DFT results

| Crystal | Space group | System | Theory | Remark | Cell volume per atom [Å3/atom] | measured |
|---|---|---|---|---|---|---|
| Al4RuRh2 | R3m | - | DFT-PBEsol | - | 14.3 | - |
| VTl2SCl5 | I4mm | +3% biaxial strain in the (001) plane | DFT-HSE06 | - | 27.3 | - |
| GaAlBSb3 | Cm | P1 order with 57% unlike pairs | DFT-PBEsol | - | 24.8 | - |
| SnMg2Se4 | Cmc2_1 | - | DFT (LDA) | - | 23.1 | - |
| WBa2O5 | Pnma | +1.5% biaxial strain in the (001) plane | DFT-r2SCAN | - | 15.7 | - |
| epsilon-Ti2N | P42/mnm | -4.5% uniaxial strain along [001] | AM05 | - | 11.7 | unstrained Ti2N (P42/mnm): volume = 12.37 Å³/atom (diffraction) |
| Sn4Au3 | R-3m | - | SevenNet-l3i5 (machine-learned potential) | - | 25.0 | - |
| AuCuRb2I6 | I4/mmm | - | vdW-DF-C09 | - | 36.8 | - |
| Ta4MgC2As | P-6m2 | - | PET-OMat-S (machine-learned potential) | - | 15.3 | - |
| PdHf2C | Cmcm | - | DFT-r2SCAN | - | 15.5 | - |
| NiPb3N2O | P4/mmm | - | DFT-PBEsol | - | 16.9 | - |
| HgCd3S3Se | P4/mmm | - | LAK | - | 22.5 | - |
| CuLi7 | Fmmm | - | DFT (LDA) | - | 15.6 | - |
| OsBaF6 | R-3 | - | DFT-PBEsol | - | 14.3 | - |
| TiZrHfSiO8 | I-4 | - | DFT-r2SCAN | - | 10.2 | - |
| Al3Ga3InAs7 | R3m | - | DFT (LDA) | - | 23.0 | - |
| H4MnO2Cl2 | C2/m | -3% uniaxial strain along [001] | CHGNet 0.3.0 (machine-learned potential) | not the ground state; doubtful: it relaxed to a cell whose proportions differ from the given one's by over 8% | 14.6 | unstrained H4MnO2Cl2 (C2/m): volume = 13.22 Å³/atom (diffraction) |
| FeCo3B4 | Pmm2 | - | DFT-PBEsol | - | 7.6 | - |
| Ag3AsO4 | P-43n | - | DFT-PBEsol | - | 14.1 | volume = 14.31 Å³/atom (diffraction) |
| SnZrPb2O6 | Pm | +0.75% biaxial strain in the (001) plane | DFT-PBEsol | - | 14.3 | - |
| SnSi3O8 | Immm | -1.5% uniaxial strain along [100] | DFT-r2SCAN | - | 8.8 | - |
| cubic pyrochlore Ta2Ca2O7 | - | -2% biaxial strain in the (001) plane | DFT-HSE06 | - | 12.6 | unstrained Ta2Ca2O7 (Fd-3m): volume = 12.67 Å³/atom (diffraction) |
| BAlAs2 | P3m1 | - | SevenNet-0 (machine-learned potential) | - | 18.2 | - |
| C4H6S | C2/c | - | r2SCAN+D3(BJ) | doubtful: two programs disagree under rVV10 | 10.3 | - |
| Mn3GeTe4 | I-42m | - | DFT-HSE06 | not the ground state | 34.0 | - |
| In2SrS4 | I422 | - | DFT (LDA) | - | 24.4 | In2SrS4 (Fddd): volume = 25.66 Å³/atom (diffraction) |
| Ti8Sr5Ba3O24 | P4/mmm | +1.5% biaxial strain in the (110) plane | rigid-ion Morse (force field) | - | 12.6 | - |
| Sn2Te3 | P1 | - | DFT-r2SCAN | - | 34.5 | - |
| RbHgBr3 | Pm-3m | - | DFT-r2SCAN | - | 34.7 | - |
| CuRh8 | I4/mmm | - | GFN1-xTB (tight binding) | - | 14.3 | - |
| CuPtWNb | Pmm2 | - | DFT-PBEsol | - | 14.8 | - |
| NaAs3O4I2 | Amm2 | at 8 GPa | DFT-HSE06 | - | 15.4 | - |